Computed values

rhombohedral CaCu$_4$P$_2$ in R$\bar{3}$m, rhombohedral by DFT-r2SCAN => enthalpy of formation -0.5 eV per atom
Na2SbBr4 in I4/mmm by DFT-PBE => enthalpy of formation -1.0 eV per atom
NaBeN in P4/nmm, carriers: electrons by PBEsol, with HSE06's band energies => electron mobility μ$_e$ along the most favorable axis, from full electron–phonon matrix elements 110 cm²/Vs, electron mobility perpendicular to the c axis in a tetragonal, trigonal or hexagonal crystal 110 cm²/Vs, electron mobility along [001] (tetragonal) or [0001] (trigonal or hexagonal) 61 cm²/Vs, μ(m*$_{DOS}$/m$_0$)^(3/2) for electrons 39 cm²/Vs, electron transport relaxation time τ$_e$ 31 fs, percentage of n-type resistivity due to acoustic-phonon scattering, rounded to the nearest 5% 30 %
orthorhombic Cs$_2$Se (dicesium selenide) in Fdd2, orthorhombic by r²SCAN+rVV10 => volume 46 Å³ per atom
tetragonal ScNbGe in P4/nmm, tetragonal by DFT-r2SCAN => theoretical density 6.12 g/cc, decomposition energy (negative if stable) -28 meV per atom, atomization energy per atom 5.50 eV per atom, electronic DOS g(E$_F$) 0.45 per eV per atom
monoclinic Na$_2$Li$_2$HfTe$_4$ in C2/m, monoclinic by DFT-HSE06 => calculated bandgap energy 1.1 eV
orthorhombic InBr (indium monobromide) in Cmcm, orthorhombic by HSE06+D3 => volume 31 Å³ per atom [measured: volume = 32.67 Å³/atom (diffraction)]
tetragonal SmAsO$_4$ (samarium orthoarsenate) in I4$_1$/a, tetragonal by PBEsol, at 300 K with vibrations => mean atomic volume at T = 300 K from the PBEsol functional with lattice vibrations 12.28 Å³ per atom
monoclinic BiO(HCO$_2$) in P2$_1$/m, monoclinic by r²SCAN+D4 => volume 12 Å³ per atom
hexagonal RaBa$_2$Cl$_6$ in P$\bar{6}$2m, hexagonal by r²SCAN+rVV10 => theoretical density 4.44 g/cc, decomposition energy (negative if stable) 11 meV per atom, atomization energy per atom 4.55 eV per atom
hexagonal Rb$_6$HgSe$_4$ in P6$_3$mc, hexagonal by an optimally tuned hybrid with spin-orbit coupling => calculated bandgap energy 3.0 eV
orthorhombic HfAsTe in Immm, orthorhombic by r²SCAN+D4 => theoretical density 9.47 g/cc, decomposition energy (negative if stable) 10 meV per atom, electronic DOS g(E$_F$) 0.11 per eV per atom
monoclinic ThTiBr$_8$ in Cm, monoclinic by DFT-HSE06 => calculated direct gap E$_g$^dir 3.20 eV
TaSn2 in Fddd by DFT-r2SCAN => theoretical density 10.36 g/cc, decomposition energy (negative if stable) 47 meV per atom, atomization energy per atom 4.82 eV per atom, electronic DOS g(E$_F$) 0.51 per eV per atom
orthorhombic TaNbSn in Fdd2, orthorhombic by DFT-r2SCAN => theoretical density 11.36 g/cc, decomposition energy (negative if stable) 42 meV per atom, atomization energy per atom 5.94 eV per atom, electronic DOS g(E$_F$) 0.62 per eV per atom
NaHg2InO4 in C2/m by an optimally tuned hybrid (PBE-based) => SR exact-exchange weight from optimal tuning 21.3 %, position variance ⟨r²⟩ − ⟨r⟩² of the tuning Wannier function 0.99 Å²
cubic Er$_2$Pd$_6$Be in Fm$\bar{3}$m, cubic by DFT-r2SCAN (remark: 4f levels left out) => calculated bandgap energy 0.0 eV
ScPd2Be3 in P6/mmm by DFT-r2SCAN => enthalpy of formation -0.5 eV per atom
cubic ZrNi$_3$B in Pm$\bar{3}$m, cubic by DFT-PBE => magnetic moment per atom 0.0 Bohr magnetons per atom
orthorhombic PdAu$_2$ in Cmcm, orthorhombic by linear response in PBEsol => λ$_{ep}$ 0.08
trigonal Pt$_3$Sn$_2$Te$_2$ in P$\bar{3}$m1, trigonal by r²SCAN+rVV10 => flat-surface solar absorptance 40 %, −ε$_1$/ε$_2$ at 1064 nm 0.18, 1064 nm reflectivity 61 %, daylight transmittance at a film thickness of 10 nm 28 %, reflectivity difference ΔR between polarisations at λ = 1064 nm 13 points, ratio of the second-largest to the largest principal plasma energy 1
YNiTe in P4/nmm by the learned potential PET-OMATPES, at its own relaxed structure and not DFT's => MLIP-relaxed volume 20.11 Å³ per atom, E$_f$ (MLIP energies, MLIP-relaxed geometries) -0.799 eV per atom, ΔE$_{MLIP}$ vs. competing phases (all phases MLIP-relaxed) 327 meV per atom
cubic Mg$_2$RhSb in Fm$\bar{3}$m, cubic by DFT-r2SCAN => enthalpy of formation -0.2 eV per atom
orthorhombic MgSe$_2$O$_5$ (magnesium diselenite) in Pbcn, orthorhombic by the Bethe-Salpeter equation (on r²SCAN's bands) => total oscillator strength of the lowest bright exciton 1.26 per nm³, singlet–triplet exchange splitting of the lowest exciton 369.1 meV, first bright exciton's oscillator strength in its most strongly absorbed polarisation 3.8 per nm³, E$_b$^BSE (lowest singlet exciton) 0.842 eV, E(first bright exciton) − E(S$_1$) 102 meV, energy difference ΔE between the first non-dark singlet state and the lowest singlet state 102 meV